r²SCAN predicts that MnVZr₂Ge₂ (P4̄m2, tetragonal) (remark: doubtful) has a cell volume per atom of 17.1 Å³ per atom.
r²SCAN gives MnCdS₂ (R3m, rhombohedral) (remark: not the ground state) a net magnetization of 1.25 Bohr magnetons per atom.
r2SCAN+D3(BJ)-ATM predicts that C14H4S12 (P-1) (at 4 GPa) has a cell volume per atom of 12.9 Å³ per atom. Experimentally, C14H4S12 (P-1) at ambient pressure has a volume of 15.67 Å³/atom (292 K, diffraction).
GGA-PBEsol gives Zn₅MgSe₂Te₄ (P3m1, trigonal) (uniaxially strained by +0.75% along [11̄00]) a strain energy of 0.244 meV atom⁻¹ and a σ_uniaxial (tensile > 0) of 0.450 GPa.
SevenNet-l3i5 (machine-learned potential) gives In₃AuTi₄ (P4/mmm, tetragonal) a bulk elastic modulus of 106 GPa.
HSE06+D3 predicts that C₅N₄ (R3c, rhombohedral) has an a of 8.983 Å, a lattice parameter c of 11.58 Å, a ρ_calc of 1.429 g/cm3, a mean NN distance of 1.185 Å, a d_min(N–first shell) of 1.147 Å and a distance from N to its farthest first-shell neighbor of 1.148 Å. Measurements on it find a = 9.062, c = 11.625 Å.
HSE gives MgGa2Se4 (P-42m) (remark: doubtful) a harmonic average of the effective mass of holes over crystal directions of 0.769 m_e.
r2SCAN+D3(BJ) gives C₄H₁₀N₄O₂ (P1̄, triclinic) (remark: doubtful: the cell isn't fully relaxed) a cell volume per atom of 8.1 Å³ per atom. When C4H10N4O2 (P-1) is measured, the volume is 8.77 Å³/atom (295 K, diffraction).
TM gives double perovskite TaScBa₂O₆ a cell volume per atom of 14.0 Å³ per atom.
rVV10 predicts that C₁₂H₁₄Cl₂N₂O₈ (P1̄, triclinic) (at 1.5 GPa) has a cell volume per atom of 9.3 Å³ per atom. In the lab, C12H14Cl2N2O8 (P-1) at ambient pressure shows a volume of 10.17 Å³/atom (120 K, diffraction).
r²SCAN gives TaSn₂InO₆ (Fm3̄m, cubic) an onset of the high-absorption region (α ≥ 10/μm) of 3.387 eV, an optical reflectivity at a wavelength of 589 nm of 23.16 %, a refractive index at 589 nm of 2.856, a refractive index at 193 nm of 1.577 and a k (193 nm) of 2.103.
r2SCAN+rVV10 predicts that C3H3P7S3 (P-1) has an enthalpy of formation of 0.15 eV per atom.
GGA-PBEsol gives BaZrPd2Sb2 (P-3m1) (+3% biaxial strain in the (0001) plane) a cell volume per atom of 24.6 Å³ per atom.
SevenNet-l3i5 (machine-learned potential) gives V₃Hf (P4/nmm, tetragonal) a G_VRH of 25.74 GPa, a modulus of elasticity (Hill average) of 72.91 GPa, an elastic modulus C11 of 210.2 GPa, an elastic modulus C12 of 120.8 GPa, an elastic modulus C13 of 118.2 GPa and an elastic modulus C33 of 181.4 GPa.
TASK predicts that VGaO₄ (Cmcm, orthorhombic) (+1.5% [100] uniaxial strain, lateral dimensions fixed) has a theoretical direct band gap of 3.976 eV.
HSE12s predicts that In₂Hf₂C (R3̄m, rhombohedral) has a theoretical bandgap energy of 0.00 eV.
r2SCAN+D3(BJ) predicts that C₆H₂Br₂N₂O (P2₁2₁2₁, orthorhombic) has a harmonic average of the effective mass of holes over crystal directions of 5.354 m_e.
r²SCAN predicts that SrMg3PbN4 (P1) (Cm order with 36% unlike pairs) (remark: doubtful: a label or description may not fit the structure that was computed) has a configurational energy relative to the ordered Cm structure containing 46% unlike pairs of -0.004 meV atom⁻¹.
HSE gives ReLaRb₂N₄ (I4̄, tetragonal) (at 1 GPa) an a of 6.286 Å, a lattice parameter c of 8.608 Å, a ρ_calc of 5.391 g/cm3, a mean NN distance of 2.182 Å and a volumetric change of -2.653 %.
r2SCAN+D3(BJ) predicts that C₆H₄ClN₃ (P1̄, triclinic) (at 0.5 GPa) (remark: doubtful) has a harmonic average of the effective mass of holes over crystal directions of 4.126 m_e.
B1WC gives V₂MgO₅ (Cmcm, orthorhombic) (at 12 GPa) a net magnetization of 0.25 Bohr magnetons per atom.
GW (G0W0@r2SCAN) predicts that Al₂In₃PSb₄ (C2, monoclinic) ((001) biaxial strain, ε = +1.5%) has a theoretical bandgap energy of 1.05 eV.
HSE predicts that CdS (R3m) has a theoretical bandgap energy of 2.19 eV. In experiments on CdS (hexagonal (greenockite)), the band gap is 2.42 eV (direct).
GGA-PBEsol predicts that ZrPbAl₂O₆ (R3, rhombohedral) (R3-type order, 50% pairs of dissimilar atoms) has a configurational energy relative to the ordered R3 structure containing 100% unlike pairs of 58.44 meV atom⁻¹.